| Compound | Symmetry | System | Theory | Theoretical band gap [eV] | experiment |
|---|---|---|---|---|---|
| NiYb | Pnma | (010) slab, 5.8 Å slab | HSE06 hybrid DFT | 0.2 | - |
| ZrTaAu8 | Cmmm | - | r2SCAN meta-GGA | 0.0 | - |
| Ge2HfZr | Pmc2_1 | - | r2SCAN+SOC | 0.0 | - |
| CoPTi | Pnma | - | OFR2 | 0.0 | - |
| CoCu2In3 | C2/m | - | HSE06 hybrid DFT | 0.0 | - |
| In2Mg6N | Fm-3m | (111) slab, 15.3 Å slab | DFT (PBEsol) | 0.0 | - |
| Al2InP3 | Cc | (010) slab, 17.8 Å slab | rVV10 | 1.3 | - |
| HfNiRhZn | I-4m2 | (100) slab, 10.1 Å slab | HSE06 hybrid DFT | 0.0 | - |
| Ba2Sr7 | P-3m1 | (10-11) slab, 10.5 Å slab | HSE06 hybrid DFT | 0.0 | - |
| Hf2As | P-62m | (10-10) surface, 18.7 Å film | HSE12 | 0.0 | - |
| CuTa2 | Fmmm | - | BEEF-vdW | 0.0 | - |
| AlSr | P6_3/mmc | (10-10) slab, 11.6 Å slab | HSE06 hybrid DFT | 0.0 | - |
| GaPdRhZn | - | (110)-cut slab, slab thickness of about 8 Å | SCAN+rVV10 | 0.0 | - |
| Au3Nb2 | I4/mmm | (110) slab, 6.1 Å slab | HSEsol | 0.0 | - |
| Hf6PtP2 | P-62m | - | HSE06 hybrid DFT | 0.0 | - |
| silver bromide (AgBr) | - | (110)-cut slab, thickness of about 14 Å, with substitution of the outermost Ag by Rb | HSEsol | 1.8 | - |
| rock-salt scandium monoselenide | - | - | HISS | 0.0 | - |
| Au2Pt | P-3m1 | (11-20) slab, 4.3 Å slab | vdW-DF2 | 0.0 | - |
| GdLuO3 | Pnma | (001) slab, 11.2 Å slab | HSE06 hybrid DFT | 4.0 | - |
| AgAl3 | P4/nmm | (110) slab, 10.2 Å slab | DFT-LDA | 0.0 | - |
| germanium phosphide (GeP) | R3m | nanosheet, 1 layer thick | HSE12 | 2.4 | bulk GeP (C2/m): band gap = 0.9 eV |
| In5PAs2Sb2 | Imm2 | - | HSE06 hybrid DFT | 0.3 | - |
| Ag | Im-3m | - | HSE06 hybrid DFT | 0.0 | Ag (Fm-3m): band gap = 0 eV (a metal, no gap) |
| LaYAl2 | P4/mmm | (110) surface, 5.2 Å film | DFT (PBEsol) | 0.0 | - |